Calculated properties

Task: estimate the r2SCAN result for Cl2HRb (I4/mcm).
Answer: atomic volume 26.3 Å^3/atom

Task: estimate the r2SCAN result for V3N2 (R-3c).
Answer: atomic volume 9.7 Å^3/atom

Task: estimate the r2SCAN result for FeSc2 (I4/mmm).
Answer: atomic volume 18.6 Å^3/atom

Q: What does HSE06 give for CaNb2O6 (calcium metaniobate) (Pbcn)?
A: The atomic volume is 12.6 Å^3/atom.
As measured, it has a volume of 12.41 Å³/atom (diffraction).

Task: estimate the r2SCAN result for Ni4Sn2Sr (I4/mcm).
Answer: atomic volume 16.9 Å^3/atom

Q: What does r2SCAN+rVV10 give for YP5 (yttrium pentaphosphide) (P21/m)?
A: The atomic volume is 20.2 Å^3/atom.

Task: estimate the HSE06 result for marcasite-type RuP2 (Pnnm).
Answer: atomic volume 14.3 Å^3/atom
As measured, it has a volume of 14.42 Å³/atom (diffraction).

Task: estimate the r2SCAN result for Al3Fe2 (I4/mmm).
Answer: atomic volume 12.4 Å^3/atom

Q: What does r2SCAN+rVV10 give for CdI2-type silicon disulfide?
A: The atomic volume is 18.3 Å^3/atom.
Experimentally, SiS2 (I-42d) has a volume of 21.34 Å³/atom (diffraction).

Task: estimate the r2SCAN result for RhSn (Pnma).
Answer: atomic volume 18.8 Å^3/atom
In the lab, RhSn (P213) shows a volume of 16.90 Å³/atom (diffraction).

Q: What does r2SCAN+rVV10 give for Sb2Se2Te (C2/m)?
A: The atomic volume is 29.7 Å^3/atom.
In experiments on Sb2Se2Te (R3m), the volume is 28.79 Å³/atom (diffraction).

Task: estimate the r2SCAN result for CuHfNaSe3 (Pnma).
Answer: atomic volume 22.2 Å^3/atom
In the lab, CuHfNaSe3 (Pnma) shows a volume of 22.00 Å³/atom (diffraction).

Q: What does r2SCAN give for pyrochlore neodymium stannate?
A: The atomic volume is 13.6 Å^3/atom.

Task: estimate the r2SCAN result for Na3BO3 (sodium orthoborate) (P21/c).
Answer: atomic volume 11.9 Å^3/atom
Experimentally, Na3BO3 (P21/c) has a volume of 12.18 Å³/atom (diffraction).

Q: What does r2SCAN+rVV10 give for SrY2Te4 (P2/m)?
A: The atomic volume is 36.4 Å^3/atom.

Q: What does r2SCAN+U give for FeNbO4 (iron(III) niobate) (I41md)?
A: The atomic volume is 11.2 Å^3/atom.
When FeNbO4 (P2/c) is measured, the volume is 10.82 Å³/atom (diffraction).

Q: What does r2SCAN+rVV10 give for Hg3In2Se6 (R3)?
A: The atomic volume is 28.8 Å^3/atom.

Q: What does r2SCAN give for Ba3In2Pd (C2/c)?
A: The atomic volume is 38.1 Å^3/atom.

Q: What does r2SCAN give for Ba4Cd (I4/mmm)?
A: The atomic volume is 55.5 Å^3/atom.

Q: What does r2SCAN give for Ta2MoOs (Fm-3m)?
A: The atomic volume is 16.2 Å^3/atom.

Task: estimate the r2SCAN result for N5Nb4 (I4/m).
Answer: atomic volume 11.2 Å^3/atom
Experimentally, it has a volume of 11.28 Å³/atom (diffraction).

Task: estimate the r2SCAN+rVV10 result for I4SSb4Se3 (Pm).
Answer: atomic volume 31.6 Å^3/atom

Q: What does PBEsol give for CaNi2Ge2 (I4/mmm)?
A: The atomic volume is 16.1 Å^3/atom.

Q: What does r2SCAN give for Y6Co2Ga (Immm)?
A: The atomic volume is 24.9 Å^3/atom.